Calculated properties

monoclinic Cu₂NiWO₅ (C2)
functional: r2SCAN+U
site magnetic moment (max.): 1.67 μ_B
μ_0M_s: 0.00 T
FM stabilisation energy against the most favourable competing order: -2 meV per magnetic atom

rhombohedral CaScCF (R-3m)
functional: DFT-r2SCAN
magnetic moment per atom: 0.00 Bohr magnetons per atom

monoclinic Zn₇Be₇Se₁₀S₄ (Cc)
functional: DFT-r2SCAN
bulk modulus B: 76 GPa

AlNbMoO7 (P41)
functional: r2SCAN+rVV10
density: 4.77 g/cm3
energy relative to competing phases: 41 meV atom⁻¹
crystal binding energy relative to isolated atoms: 6.32 eV atom⁻¹

monoclinic scandium vanadate (P2₁/c)
functional: DFT-r2SCAN
average volume per atom: 12.9 Å3/atom
expt.: ScVO4 (I41/amd): volume = 11.72 Å³/atom (diffraction)

monoclinic GeVF₅ (C2/c)
functional: r2SCAN+U
remark: the magnetic order is undecided
site magnetic moment (max.): 1.52 μ_B
μ_0M_s: 0.24 T
FM stabilisation energy against the most favourable competing order: 0.0 meV per magnetic atom

monoclinic In₄As₂S₃ (Cc)
functional: r2SCAN+rVV10
formation energy from the elements: -0.53 eV atom⁻¹

tetragonal Ag₃Cl₂F (I4/mmm)
functional: DFT-r2SCAN
magnetic moment per atom: 0.00 Bohr magnetons per atom

ZrC2N4 (Pca21)
functional: r2SCAN+rVV10
magnetic moment per atom: 0.00 Bohr magnetons per atom

orthorhombic FeGaB (Cmcm)
functional: DFT-r2SCAN
density: 6.67 g/cm3
energy relative to competing phases: 49 meV atom⁻¹
crystal binding energy relative to isolated atoms: 4.69 eV atom⁻¹
total DOS at the Fermi energy: 0.43 per eV per atom

monoclinic Bi₂CoSnO₆ (P2₁/c)
functional: HSE06+D3
theoretical band-gap energy: 3.50 eV

pyrochlore Er₂Mn₂O₇, transition: Curie
functional: r2SCAN+U fit to orders
mean-field TC from exchange constants fitted to the energies of magnetic configurations: 90 K
θCW (fit to energies of magnetic configurations): 90 K
spin-wave bandwidth from exchange constants fitted to magnetic orderings: 22 meV
spin-wave stiffness D from energy mapping: 27 meV Å²
expt.: Curie-Weiss temperature = 37.4 K (pyrochlore)

orthorhombic Nb₅MoBiSb (Pmm2), (210) surface plane
functional: DFT-r2SCAN
work function: 4.03 eV

SiSeF8 (P-1)
functional: r2SCAN+rVV10
formation energy from the elements: -2.60 eV atom⁻¹

Fe6CoPt (P4/mmm)
functional: DFT-r2SCAN
bulk modulus B: 199 GPa

monoclinic AuBO₃ (P2₁/c), no spin
functional: DFT-r2SCAN
formation energy from the elements: -1.30 eV atom⁻¹

cubic Co₄H (Pm-3m), (221) surface plane
functional: DFT-r2SCAN
specific surface energy: 2.26 J/m²

monoclinic YMo (P2₁/c)
functional: DFT-r2SCAN
remark: the magnetic order is undecided
magnetic moment per atom: 0.08 Bohr magnetons per atom

AgFe2SnC2O4F12 (C2/m)
functional: r2SCAN+rVV10
remark: the magnetic order is undecided
site magnetic moment (max.): 3.92 μ_B
μ_0M_s: 0.33 T

triclinic W₂Te₃ (P-1)
functional: r2SCAN+rVV10
density: 9.36 g/cm3
energy relative to competing phases: 57 meV atom⁻¹
crystal binding energy relative to isolated atoms: 4.91 eV atom⁻¹
total DOS at the Fermi energy: 0.47 per eV per atom

InAlSnO4 (P4/nmm)
functional: r2SCAN+rVV10
formation energy from the elements: -2.07 eV atom⁻¹

Pm3Ag2 (P4/mmm), (111) surface
functional: DFT-r2SCAN
specific surface energy: 0.97 J/m²

triclinic PtAu₂O₅ (P-1)
functional: DFT-r2SCAN
formation energy from the elements: -0.26 eV atom⁻¹

orthorhombic cesium strontium iodide (Pnma)
functional: DFT-r2SCAN
density: 4.15 g/cm3
energy relative to competing phases: -13 meV atom⁻¹
crystal binding energy relative to isolated atoms: 3.17 eV atom⁻¹
expt.: CsSrI3 (Cmcm): density = 4.25 g/cm³ (single crystal, Eu-doped)

rhombohedral Cs₃Au₃Bi₂ (R-3m)
functional: r2SCAN with spin-orbit coupling
Rashba-like share of the spin pattern at the bottom of the conduction band (r2SCAN meta-GGA): 0.00 %
r2SCAN VBM valley splitting: 0.000 meV

monoclinic Fe₃TiO₆ (Cm)
functional: r2SCAN+U
average volume per atom: 11.3 Å3/atom

monoclinic silver aluminate (C2/m)
functional: DFT-r2SCAN
average volume per atom: 14.6 Å3/atom
expt.: AgAlO2 (P63/mmc): volume = 11.09 Å³/atom (diffraction)

orthorhombic ordered Mg₀.₅Cd₀.₅Se (Pna2₁)
functional: r2SCAN+rVV10
average volume per atom: 27.2 Å3/atom

rhombohedral YAl(BO₃)₂ (R-3)
functional: DFT-r2SCAN
ε_elec from r2SCAN: 3.16

cubic Co₂ZrGe (Fm-3m)
functional: DFT-r2SCAN
bulk modulus B: 179 GPa

orthorhombic Y₂Cr₃Sn₅ (Ibam)
functional: DFT-r2SCAN
site magnetic moment (max.): 3.51 μ_B
μ_0M_s: 0.00 T
magnitude of the spin polarization at the Fermi level: 0.00 %
FM stabilisation energy against the most favourable competing order: -112 meV per magnetic atom

orthorhombic In₂NbO₅ (Cmm2)
functional: DFT-r2SCAN
formation energy from the elements: -2.15 eV atom⁻¹